Calculated properties

Crystal	Space group	System	expt.	Method	Remark	Calculated VBM–CBM gap [eV]
lanthanum lutetium oxide (LaLuO₃)	P3m1, trigonal	-	LaLuO3 (Pnma): optical gap = 5.6 eV (at an unstated temperature, on a single crystal)	PBE0@PBE	doubtful: the k-points may have missed a band edge, or a crossing of bands	6.8
hcp Ru	P63/mmc	-1.6% biaxial strain in the (10-10) plane	unstrained Ru (P63/mmc): band gap = 0 eV (a metal, no gap)	rSCAN	-	0.0
In2MnGeTe5	P3m1	-	-	DFT-LDA	-	0.0
Au₂Ba₃	R3̄, rhombohedral	under an applied pressure of 3 GPa	-	DFT-LDA	-	0.0
boric oxide (B₂O₃)	R3̄c, rhombohedral	(0001)-plane biaxial strain: +3%, cell clamped out of plane	unstrained B2O3 (α, hexagonal, P3121): band gap = 9.0 eV	PBE0@PBE	-	7.0
clinopyroxene MgGeO3	C2/c	+4.5% uniaxial strain along [001]	unstrained MgGeO3 (Pbca): optical gap = 5.68 eV (polycrystal, 295 K, diffuse reflectance)	HSE06@PBE	-	4.1
NbS₈W₃	Imm2, orthorhombic	-	-	r2SCAN meta-GGA	-	0.0
ScSbTe3	P3m1	-	-	DFT-LDA	-	0.7
Ba3ZrSn2O9	P-3m1	-	-	PBE0@PBE	-	5.3
6H-carborundum	P6₃mc, hexagonal	P = 12 GPa, initial structure P63mc, form 2	SiC (6H, P63mc) at ambient pressure: band gap = 3.03 eV	revTPSS	-	1.9
ordered BaHf₀.₅Zr₀.₅O₃	P4/mmm, tetragonal	under an applied pressure of 4.5 GPa	-	PBE0@PBE	-	5.9
CoFeSi₄	R3̄m, rhombohedral	under an applied pressure of 10 GPa	-	RPBE	-	0.0
La₅O₉Sc	Cm, monoclinic	-	-	GGA-PBEsol	-	3.7
GaAl2B3N6	Cm	+1.5% uniaxial strain along [010], other dimensions held	-	vdW-DF-C09	-	1.6
wurtzite indium(III) nitride	P6₃mc, hexagonal	ε_[11̄00] = +1.5%, uniaxial	unstrained InN (wurtzite, P63mc): band gap = 0.7 eV (298 K, approximate)	vdW-DF-cx	-	0.0
potassium cadmium trifluoride (KCdF₃)	Pm3̄m, cubic	lattice fixed to that of KZnF₃	-	PBEsol+D3(BJ)	-	2.8
Co₆Ga₂GeMn₃	P3̄m1, trigonal	uniaxially strained by -4.5% along [112̄0], zero transverse strain	-	GGA-PBE	-	0.0
Mg4Zn3O7	R-3m	+2.4% biaxial strain in the (0001) plane, other dimensions held	-	GGA-PBE	-	1.7
ZrSiTe	P4/nmm	-	-	GGA-PBEsol	-	0.0
AlGa₅N₆	R3, rhombohedral	-1.6% (0001) biaxial strain	-	r2SCAN meta-GGA	-	2.8
CrKLaO₃	C2, monoclinic	+2.4% (001) biaxial strain	-	HSE06 hybrid DFT	-	2.4
Ge₄TiV	F222, orthorhombic	ε_[100] = +1.6%, uniaxial	-	GGA-PBE	-	0.0
In2AlAs2Sb	P3m1	-	-	SCAN	-	0.0
Ga₂Pt₃Zn₃	Pmm2, orthorhombic	-	-	WC	-	0.0